Calculations on LaScTe₃ (space group No. 156) (on the lattice of LaAlTe3) with GW (G0W0@PBE) yield a calculated band gap of 1.74 eV.
Calculations on KO3Br (space group R3m) with GW (G0W0@PBE) yield a calculated smallest direct gap of 6.599 eV.
Calculations on a two-dimensional structure of niobium(IV) selenide (+1% biaxial strain in its plane) with r²SCAN yield a work function of 5.75 eV.
Calculations on MnFe2 (space group C2/m) with rSCAN (remark: doubtful) yield a net moment of 0.00 μB/atom.
Calculations on In₂GaAs₂Sb (space group No. 164) (-2.4% biaxial strain in the (0001) plane) with MACE-MPA-0 (machine-learned potential) yield a lowest optical phonon at the zone centre (negative if imaginary) of 52.83 cm⁻¹.
Calculations on NaLaTi2O6 (space group Fm-3m) (at 1.5 GPa) with PBEsol yield a volume of 11.4 Å³/atom.
Calculations on a sheet of SbCl3 with PET-MAD-S 1.6 (machine-learned potential) yield a lowest optical phonon at the zone centre (negative if imaginary) of -130.7 cm⁻¹.
In experiments on unstrained FePd3 (Pm-3m), the saturation moment per atom is 1.147 μB (experimental moment per unit cell). With PBE, we obtain for L12 FePd₃ (space group No. 221) (+0.8% biaxial strain in the (110) plane) a net moment of 1.07 μB/atom.
With r²SCAN, we obtain for Ge₃Sb₂S₃Te₃ (space group No. 8) (+1.5% biaxial strain in the (100) plane) a longest distance from Te to its first shell of neighbours of 3.396 Å and a strain normal to the (100) plane of -0.950 %.
Calculations on MgLa₂GeO₆ (space group No. 123) with LAK yield a mean electron mass of 0.55 m_e.
Calculations on GaAl2N3 (space group Cm) (Cm order with 50% unlike pairs) with PBE yield a volume of 11.0 Å³/atom.
With PBE, we obtain for ordered Sn₀.₁Si₀.₄Ge₀.₅ (space group No. 119) a volume of 23.3 Å³/atom.
In experiments on Pt (Fm-3m), the volume is 15.09 Å³/atom (diffraction). Calculations on Pt (space group Fm-3m) with GFN1-xTB (tight binding) yield a volume of 17.3 Å³/atom.
Calculations on a two-dimensional structure of AuGaSeTe with PBEsol yield a mean distance to the nearest neighbour of 2.520 Å, a height between the outermost atoms of 4.295 Å, a lattice constant a of 4.133 Å and a mean distance from the Au site to its 4 nearest neighbours of 2.459 Å.
With HSE06@PBE, we obtain for K₃TaO₈ (space group No. 121) (+0.75% biaxial strain in the (001) plane) a calculated smallest direct gap of 5.778 eV.
With EAM (force field), we obtain for PtCu₅ (space group No. 164) a lowest optical phonon at the zone centre (negative if imaginary) of 41.32 cm⁻¹.
With MS2, we obtain for nickel cobalt oxide (space group No. 227) (remark: doubtful: it includes the strain energy of another functional's geometry) an energy of formation of -1.41 eV/atom.
With LDA, we obtain for Mg₄VN₄ (space group No. 215) (+1.2% biaxial strain in the (001) plane) a density of states within about 0.2 eV of the Fermi level of 0.342 states/eV per atom, a spin polarisation near the Fermi level of 99.93 % and a largest spin moment on one atom of 1.149 μB.
With PBEsol, we obtain for Ti2Ta2Si3Ge (space group Pmm2) (+3.6% biaxial strain in the (001) plane, other dimensions held) a density of states within about 0.2 eV of the Fermi level of 0.576 states/eV per atom, an energy relative to the unstrained cell of 47.95 meV/atom and a mean in-plane stress, positive in tension of 12.72 GPa.
In the lab, K (Im-3m) shows a shear modulus of 1.3 GPa (bcc), a Young's modulus of 3.4 GPa, a C11 of 3.7 GPa (cubic, single crystal, 295 K) and a C12 of 3.15 GPa (single crystal, 298 K). With PBE, we obtain for elemental potassium (space group No. 229) a density of states within about 0.2 eV of the Fermi level of 0.768 states/eV per atom, a mean Fermi velocity of 8.162 10⁵ m/s, a shear modulus (Hill average) of 1.14 GPa, a Young's modulus (Hill average) of 3.08 GPa, an elastic constant C11 of 3.94 GPa and an elastic constant C12 of 3.36 GPa.
Calculations on Mg2PtCd (space group P63/mmc) with PBEsol yield a volume of 19.2 Å³/atom.
With PBE, we obtain for ordered FeGe₀.₅Si₀.₅ (space group No. 4) (at 3 GPa) a density of states within about 0.2 eV of the Fermi level of 0.861 states/eV per atom, a spin polarisation near the Fermi level of -58.40 % and a largest spin moment on one atom of 1.076 μB.
Calculations on MoRu (space group No. 187) (at 2.5 GPa) with PBEsol yield a density of states within about 0.2 eV of the Fermi level of 0.883 states/eV per atom and a mean Fermi velocity of 5.159 10⁵ m/s.
Calculations on Hf3Nb2C5 (space group R-3m) (+1.6% biaxial strain in the (0001) plane) with LDA yield a volume of 11.8 Å³/atom.